Simulation summary

| compound | space group | system | measured | functional | remark | result |
|---|---|---|---|---|---|---|
| rock-salt MgSe | Fm-3m, cubic | under 4.5 GPa pressure | - | r2SCAN | - | volume 19.2 Å³ per atom |
| cristobalite-type BAsO4 | I-4, tetragonal | - | - | PBE+D3(BJ) | - | E_form -1.65 eV atom⁻¹ |
| L12 PtPd3 | - | - | - | EAM (force field) | - | volume 14.6 Å³ per atom |
| LaKS2 | R-3m, rhombohedral | biaxially strained by +3% in the (0001) plane | - | PBEsol | - | E_strain 13.64 meV/atom; average in-plane normal stress (+ tensile, − compressive) 2.562 GPa |
| CuNiCoMo | I-4m2, tetragonal | - | - | PET-OMat-S (machine-learned potential) | without LO-TO splitting | top zone-centre optical mode 259 1/cm |
| Li5Y | P6/mmm, hexagonal | - | - | AM05 | - | volume 21.7 Å³ per atom |
| L12 Ir3Zr | - | - | - | PBEsol | - | lowest optical phonon frequency at Γ (imaginary shown as negative) 142.2 1/cm; electronic mean free path at T = 300 K 10.36 nm |
| L12 Pd3Sc | Pm-3m, cubic | - | volume 15.50 Å³/atom (diffraction) | WC | - | volume 15.4 Å³ per atom |
| 3R-CuLaO2 | - | - | a = 3.83, c = 17.1 Å (diffraction) | r2SCAN | - | unit cell dimension a 3.845 Å; lattice parameter c 16.95 Å; ρ_calc 5.383 g cm⁻³; ⟨d_NN⟩ 1.964 Å |
| B2 MoTa | - | - | - | PBEsol | - | volume 16.3 Å³ per atom |
| ZnSe | - | biaxially strained by -2% in the (111) plane | unstrained ZnSe (F-43m): volume 22.55 Å³/atom (diffraction) | PBEsol | - | volume 21.7 Å³ per atom |
| zinc-blende GaSb | F-43m | - | electron mobility 3000 cm²/(V s) (300 K, handbook's upper value for pure samples), hole mobility 1400 cm²/(V s) (sphalerite, 298 K) | PBEsol on HSE06 bands + spin-orbit coupling | - | electron mobility (directional average, 300 K) 34380 cm²/Vs; electron mobility μ_e in the loading direction at T = 300 K 34380 cm²/Vs; μ_n (⊥ stress, avg., 300 K) 34380 cm²/Vs; directionally averaged hole mobility at 300 K 935.3 cm²/Vs; 300 K mobility of holes in the loading direction 935.3 cm²/Vs; average hole mobility perpendicular to the stress at 300 K 935.3 cm²/Vs |
| CuAu3 | Pm-3m, cubic | - | volume 15.58 Å³/atom (diffraction) | LDA | - | volume 15.2 Å³ per atom |
| SnSc3C | Pm-3m, cubic | - | - | LDA | - | volume 17.4 Å³ per atom |
| BAlN2 | P-4m2, tetragonal | - | - | SevenNet-l3i5 (machine-learned potential) | - | volume 8.2 Å³ per atom |
| wurtzite MgO | P6_3mc, hexagonal | - | MgO (Fm-3m): band gap 7.7 eV (direct, optical) | GW (G0W0@PBE) | - | theoretical electronic band gap 5.67 eV |
| hexagonal close-packed Re | - | biaxially strained by -1.2% in the (0001) plane | - | EAM (force field) | without LO-TO splitting | top zone-centre optical mode 249 1/cm |
| Co2IrTa | P4/mmm, tetragonal | - | - | TPSS | - | volume 12.9 Å³ per atom |
| 3C-SiC | F-43m, cubic | +1% strain applied along the [110] axis | unstrained SiC (cubic, F-43m): smallest direct gap 6.0 eV (300 K) | PBE0 | - | theoretical direct band gap 6.404 eV |
| Zn4TeSe3 | P-43m, cubic | - | - | PET-OMAD-S (machine-learned potential) | - | E_form -0.59 eV atom⁻¹ |
| L10 PdPt | P4/mmm | - | - | PBEsol | - | theoretical electronic band gap 0.00 eV |
| CdTe | - | - | volume 34.01 Å³/atom (diffraction) | LDA | - | volume 33.0 Å³ per atom |
| PtSb | P6_3/mmc, hexagonal | at the lattice parameters of NiSb | - | r2SCAN | - | basal-plane ρλ 11.10 10⁻¹⁶ Ω m²; ρλ product along [001] 10.59 10⁻¹⁶ Ω m² |
| AlRuNi | P3m1, trigonal | - | - | PBEsol | doubtful: the k-mesh, or the interpolation on it, may be too coarse | 300 K lattice-scattering resistivity in the basal plane 39.13 μΩ cm; ρ_ph(300 K) along c 36.05 μΩ cm; electron-phonon interaction constant lambda 0.429; electronic mean free path at T = 300 K 4.202 nm |
| CsCl-type FeTi | - | - | - | LDA | - | DOS within ~0.4 eV of E_F 0.466 states/eV per atom |
| AlBNP | P3m1, trigonal | - | - | GW (G0W0@PBE) | - | theoretical direct band gap 2.362 eV |
| rutile SnO2 | - | biaxially strained by +1.5% in the (001) plane | - | PBE | - | m_h* (harmonic average over directions) 1.493 m₀ |
| TaHfN2 | P-6m2, hexagonal | - | - | r2SCAN | - | lowest optical phonon frequency at Γ (imaginary shown as negative) 112.0 1/cm; 300 K lattice-scattering resistivity in the basal plane 41.45 μΩ cm; ρ_ph(300 K) along c 18.04 μΩ cm; electron-phonon interaction constant lambda 0.546; electronic mean free path at T = 300 K 5.276 nm |
| PdB | Pnma, orthorhombic | - | - | LDA | - | volume 10.0 Å³ per atom |
| Ru2RhAl3 | P-3m1 | - | - | PBEsol | - | bulk modulus K 218 GPa |
| CsCl-type ZnAu | - | +1% strain applied along the [111] axis | unstrained ZnAu (Pm-3m): volume 16.23 Å³/atom (diffraction) | PBE+D3 | - | volume 15.9 Å³ per atom |
| VWC | I-4m2, tetragonal | - | - | LDA | - | E_form -0.21 eV atom⁻¹ |